Simulation summary

RbNiUS4 (P21/m) | HSE | computed direct gap E_g^dir 0.71 eV
FrLiPbS2 (C2/m) | HSE | computed direct gap E_g^dir 2.52 eV | computed energy gap including spin-orbit interaction 2.29 eV | computed E_g^dir (with SOC) 2.33 eV
SrO2 (strontium peroxide) (C2/c) | HSE | computed direct gap E_g^dir 5.49 eV | computed energy gap including spin-orbit interaction 5.10 eV
RbAg2VBr6 (P1) | HSE | computed direct gap E_g^dir 1.83 eV
Rb2Sc4O7 (P-31m) | r²SCAN | computed direct gap E_g^dir 4.91 eV
K2AsH (Cmcm) | HSE | computed direct gap E_g^dir 1.90 eV | computed energy gap including spin-orbit interaction 1.90 eV
Er3Fe5O12 (Ia-3d) | r²SCAN+U (remark: 4f levels left out) | computed direct gap E_g^dir 2.31 eV
KTl2AuO2 (Pnnm) | HSE | computed direct gap E_g^dir 1.33 eV | computed energy gap including spin-orbit interaction 0.83 eV | computed E_g^dir (with SOC) 1.22 eV
Li5InCl8 (F-43m) | HSE | computed direct gap E_g^dir 3.88 eV | computed energy gap including spin-orbit interaction 3.84 eV
K2RuBr2Cl4 (Fmmm) | HSE | computed direct gap E_g^dir 1.76 eV
Ca3(SO4)3·2H2O (C2) | r²SCAN | computed direct gap E_g^dir 6.68 eV
BaZnOS (barium zinc oxysulfide) (Cmcm) | HSE | computed direct gap E_g^dir 3.69 eV | computed energy gap including spin-orbit interaction 3.40 eV [measured: optical gap 3.9 eV (give or take 0.3, at an unstated temperature, by diffuse-reflectance spectroscopy)]
HfTiCo2Bi2 (Pm) | HSE | computed direct gap E_g^dir 1.17 eV | computed energy gap including spin-orbit interaction 1.13 eV | computed E_g^dir (with SOC) 1.14 eV
BaBiO2Cl (Cmcm) | HSE | computed direct gap E_g^dir 4.36 eV | computed energy gap including spin-orbit interaction 4.04 eV | computed E_g^dir (with SOC) 4.07 eV [measured: band gap 3.71 eV (powder, UV-vis diffuse reflectance)]
Ba6Mn5O16 (Cmce) | r²SCAN+U | computed direct gap E_g^dir 2.49 eV
C7H8CuN4S2 (P-1) | r²SCAN+rVV10 | computed direct gap E_g^dir 1.07 eV
Rb3CeY2S6 (C2/m) | HSE | computed direct gap E_g^dir 2.95 eV
Sc(NH3)Br3 (P-1) | HSE | computed direct gap E_g^dir 4.32 eV | computed energy gap including spin-orbit interaction 4.21 eV
C14H28N2O4 (P-1) | HSE | computed direct gap E_g^dir 4.02 eV | computed energy gap including spin-orbit interaction 4.01 eV
C6H20CuMnO16 (P-1) | r²SCAN+U+rVV10 | computed direct gap E_g^dir 1.72 eV
Na3Sr2YbBi3 (Amm2) | HSE | computed direct gap E_g^dir 0.70 eV | computed energy gap including spin-orbit interaction 0.17 eV | computed E_g^dir (with SOC) 0.17 eV
Ba3OS2 (C2/c) | HSE | computed direct gap E_g^dir 3.87 eV | computed energy gap including spin-orbit interaction 3.85 eV
Sr2GdRuO6 (I4/m) | r²SCAN | computed direct gap E_g^dir 1.31 eV
LaSbO4 (lanthanum orthoantimonate) (P21/c) | HSE | computed direct gap E_g^dir 4.96 eV | computed energy gap including spin-orbit interaction 4.95 eV | computed E_g^dir (with SOC) 4.95 eV